First-principles data

We ran DFT-PBEsol on the Ta-Mo-Hg compound Ta$_2$MoHg [Fm-3m, cubic] and found that its ΔH$_f$ is 0.3 eV per atom.
When ZrMoN$_2$ (zirconium molybdenum nitride) [R-3m, rhombohedral] is calculated with SevenNet-l3i5 (machine-learned potential), the ΔH$_f$ is -0.9 eV per atom.
We ran DFT-PBE on NiZrF6 [Fm-3m] and found that its G$_H$ is 34.78 GPa, its Hill-averaged Young's modulus is 91.52 GPa, its elastic stiffness coefficient c$_{11}$ is 191.9 GPa, its elastic stiffness coefficient c$_{12}$ is 28.32 GPa, its elastic stiffness coefficient c$_{44}$ is 17.94 GPa and its maximum spin magnetic moment on a single atom is 1.696 μ_B.
We ran RPBE on Tc2Al [I4/mmm] (-2.25% uniaxial strain along [001], other dimensions held) and found that its computed E$_g$ is 0.0 eV.
We ran DFT-PBE on PbSnS2 [R-3m] and found that its ΔH$_f$ is -0.5 eV per atom.
We ran DFT-PBEsol on cubic SnBaO$_3$ and found that its G$_H$ is 96.79 GPa, its Hill-averaged Young's modulus is 238.8 GPa, its elastic stiffness coefficient c$_{11}$ is 280.1 GPa, its elastic stiffness coefficient c$_{12}$ is 84.21 GPa and its elastic stiffness coefficient c$_{44}$ is 96.01 GPa. As measured, it has a shear modulus of 99.9 GPa (polycrystal, 95% dense, ultrasonic pulse-echo) and a Young's modulus of 244 GPa (cubic, ceramic, 298 K, about 95% dense).
When GeV$_2$C$_2$Sn [P3m1, trigonal] is calculated with DFT-PBEsol (remark: doubtful: it includes the strain energy of another functional's geometry), the ΔH$_f$ is 0.5 eV per atom.
We ran GFN1-xTB (tight binding) on RuCoNi$_2$Si$_8$ (ruthenium cobalt nickel silicide) [Cmmm, orthorhombic] (at a pressure of 12 GPa) and found that its atomic volume is 14 A^3/atom.
When a two-dimensional crystal of ordered WSe$_{1.5}$Te$_{0.5}$ (in-plane ε$_{xx}$ = ε$_{yy}$ = +0.8%) is calculated with RPBE, the harmonic mean of the directional hole effective masses is 0.442 m₀.
We ran rSCAN on the Cr-Mn compound CrMn$_2$ [Fmmm, orthorhombic] (remark: doubtful) and found that its net magnetic moment μ is 0.8 μ_B/atom.
When a two-dimensional crystal of Ni$_2$AsI is calculated with DFT (LDA), the net magnetic moment μ is 0.0 μ_B/atom.
We ran DFT-PBE on ordered Ge$_{0.1875}$Si$_{0.8125}$ [Pm, monoclinic] ((001) in-plane biaxial strain of +1.5%) and found that its harmonic mean of the directional hole effective masses is 0.192 m₀, its E$_{strained}$ − E$_{unstrained}$ is 5.616 meV/atom and its mean biaxial stress (tension positive) is 2.820 GPa.
We ran SevenNet-l3i5 (machine-learned potential) on CaSbO$_3$ [Pm-3m, cubic] and found that its ΔH$_f$ is -1.8 eV per atom.
When AuAsO$_2$ [R-3m, rhombohedral] is calculated with PET-OMat-S (machine-learned potential), the min. optical phonon freq. at Γ (imag. as negative) is -133.9 cm⁻¹.
We ran DFT (LDA) on HfVWC2 [R3m] (remark: doubtful: it includes the strain energy of another functional's geometry) and found that its ΔH$_f$ is -0.5 eV per atom.
When SnSi3O8 [C2] is calculated with SevenNet-0 (machine-learned potential), the bulk modulus is 12 GPa.
When InPb4Te5 [I4/mmm] (-1% uniaxial strain along [100]) is calculated with DFT-PBE (remark: doubtful: the k-mesh, or the interpolation on it, may be too coarse), the mean density of states in a window of roughly ±0.2 eV centred on E$_F$ is 0.162 states/eV per atom.
We ran LAK on PbScSbBr$_2$ [P-6m2, hexagonal] and found that its computed E$_g$ is 0.7 eV.
When Al$_3$P$_2$As [P3m1, trigonal] (uniaxially strained by +1% along [0001]) is calculated with GFN1-xTB (tight binding), the E$_{strained}$ − E$_{unstrained}$ is 0.759 meV/atom and the uniaxial normal stress (compression negative) is 1.127 GPa.
When Zr3TiO8 [P-4m2] is calculated with DFT-PBEsol, the cell length a is 3.531 Å, the length of lattice vector c is 10.31 Å, the mass per unit volume is 5.804 g/cm^3, the ⟨d$_{NN}$⟩ is 2.026 Å, the shortest center-to-vertex distance in the Ti coordination polyhedron is 1.982 Å and the maximum first-shell Ti–neighbour separation r$_{max}$ is 1.982 Å.
We ran PET-OMat-S (machine-learned potential) on MoWO$_5$ (molybdenum tungsten oxide) [Amm2, orthorhombic] and found that its atomic volume is 14 A^3/atom.
We ran GFN1-xTB (tight binding) on a two-dimensional crystal of ordered W$_{0.5}$Mo$_{0.5}$Se$_2$ (in-plane uniaxial ε = -0.75%, ⊥ shortest lattice translation) and found that its E$_{strained}$ − E$_{unstrained}$ is 0.502 meV/atom and its in-plane uniaxial stress (+ tensile, − compressive) is -0.685 N/m.
When ordered Si$_{0.5}$Sn$_{0.5}$ [F-43m, cubic] is calculated with DFT (r2SCAN), the atomic volume is 27 A^3/atom.
We ran SevenNet-l3i5 (machine-learned potential) on TeTiO$_4$ [Cmmm, orthorhombic] and found that its bulk modulus is 159 GPa.
When cubic perovskite CsCdF3 [Pm-3m] (-0.8% biaxial strain in the (001) plane) is calculated with DFT-PBEsol (remark: doubtful), the harmonic mean of the directional hole effective masses is 0.975 m₀.
We ran DFT-PBE on L10 FeNi [P4/mmm, tetragonal] (at a pressure of 10 GPa) and found that its mean density of states in a window of roughly ±0.2 eV centred on E$_F$ is 0.624 states/eV per atom, its mean carrier speed at the Fermi energy is 4.678 10⁵ m/s and its maximum spin magnetic moment on a single atom is 2.554 μ_B. Experimentally, Fe0.5Ni0.5 (alloy, Fm-3m) at ambient pressure has an ordered moment of 2.54 μB (single crystal, for Fe, 300 K, disordered, neutron scattering).
We ran r2SCAN+rVV10+SOC on rosiaite (PbSb$_2$O$_6$) (biaxially strained by +2.4% in the (10-10) plane, cell otherwise fixed) and found that its harmonic mean of the directional hole effective masses is 0.684 m₀, its E$_{strained}$ − E$_{unstrained}$ is 11.89 meV/atom and its mean biaxial stress (tension positive) is 5.186 GPa.
We ran DFT (LDA) on W$_3$Nb$_2$C$_2$N$_3$ [Pm, monoclinic] and found that its mean density of states in a window of roughly ±0.2 eV centred on E$_F$ is 0.178 states/eV per atom.
We ran DFT-PBE on WGe$_2$SiO$_8$ [Immm, orthorhombic] ((001) in-plane biaxial strain of +2.4%) and found that its maximum first-shell O–neighbour separation r$_{max}$ is 2.043 Å and its out-of-plane strain ε$_⊥$ for the (001) orientation is -0.727 %.
We ran DFT-PBE on the Au-Pd-In compound AuPd$_3$In$_4$ [P3m1, trigonal] and found that its computed E$_g$ is 0.0 eV.
When Ni$_2$Co$_2$Si$_7$Ge [Fmm2, orthorhombic] is calculated with DFT-PBE, the cell length a is 7.660 Å, the unit-cell parameter b is 7.667 Å, the length of lattice vector c is 10.90 Å, the mass per unit volume is 5.234 g/cm^3 and the ⟨d$_{NN}$⟩ is 2.324 Å.
We ran PW91 on BN [F-43m, cubic] and found that its computed E$_g$ is 4.6 eV. When it is measured, the band gap is 6.4 eV (cubic).